{"formula": "InN2Sc (110) surface", "sg": "P4/mmm", "case": "11.4 Å thick film", "xc": "WC", "remark": "doubtful: the gap is so narrow that the bands may be crossed or inverted", "calculated band gap [eV]": 0.07}
{"formula": "Cu2In2SSeTe2", "sg": "P1", "xc": "PET-MAD-S 1.6 (machine-learned potential)", "volume [Å³/atom]": 26.3}
{"formula": "rhombohedral bismuth ferrite", "measured": "ordered moment = 3.9 μB (for Fe, give or take 0.2, including the spin that spreads onto neighbouring oxygen, at 5 K, by inelastic neutron scattering, on a single crystal)", "xc": "GGA-PBE", "remark": "not the ground state", "largest spin moment on one atom [μB]": 3.654}
{"formula": "GaInSe2", "case": "Cd replacing In in a sheet, with 25% cadmium", "xc": "PBE+D3(BJ)", "remark": "doubtful", "work function [eV]": 5.89}
{"formula": "Cd2Ni3Sn2 (001) surface", "sg": "C2/m", "case": "14.7 Å thick film", "xc": "optB88-vdW", "density of states within about 0.2 eV of the Fermi level [states/eV per atom]": 0.675}
{"formula": "AsNbPTa (010) surface", "sg": "Imm2", "case": "3.4 Å thick film", "xc": "rev-vdW-DF2", "ionization energy [eV]": 5.05}
{"formula": "CsLiO4Te (100) surface", "sg": "I-4", "case": "15.1 Å thick film", "xc": "HSE06@PBE", "electron affinity [eV]": 3.71}
{"formula": "ReSTe", "sg": "F-43m", "measured": "volume = 21.11 Å³/atom (296 K, diffraction)", "xc": "GGA-PBEsol", "volume [Å³/atom]": 20.9}
{"formula": "HgNa2Sn", "sg": "F-43m", "case": "neutral Sn vacancy, simulation box of 32 atoms", "xc": "revPBE+D3(BJ)", "density of states within about 0.4 eV of the Fermi level [states/eV per atom]": 0.237}
{"formula": "O6RuSr2Ti", "sg": "P4/mmm", "xc": "GGA-PBEsol", "density of states within about 0.4 eV of the Fermi level [states/eV per atom]": 0.361}
{"formula": "NbS2Se2Ta", "sg": "Cm", "xc": "rev-vdW-DF2", "density of states within about 0.2 eV of the Fermi level [states/eV per atom]": 0.705}
{"formula": "LuO3Y (11-20) surface", "sg": "P3m1", "case": "7.2 Å thick film", "xc": "revPBE", "ionization energy [eV]": 3.99}
{"formula": "MoNTi (100) surface", "sg": "Imma", "case": "6.2 Å thick film", "xc": "MACE-MPA-0 (machine-learned potential)", "surface energy [J/m2]": 2.17}
{"formula": "C3Ta2V", "sg": "P-3m1", "xc": "GGA-PBE", "density of states within about 0.2 eV of the Fermi level [states/eV per atom]": 0.406, "shear modulus (Hill average) [GPa]": 204.6, "Young's modulus (Hill average) [GPa]": 502.9, "elastic constant C11 [GPa]": 572.9, "elastic constant C12 [GPa]": 157.4, "elastic constant C13 [GPa]": 199.1}
{"formula": "HfSi4V (010) surface", "sg": "Amm2", "case": "7.1 Å thick film", "xc": "vdW-DF-C09", "work function [eV]": 4.43}
{"formula": "FeSi-type AuBe (001) surface", "case": "4.7 Å thick film", "xc": "r2SCAN+D3(BJ)-ATM", "surface energy [J/m2]": 1.24}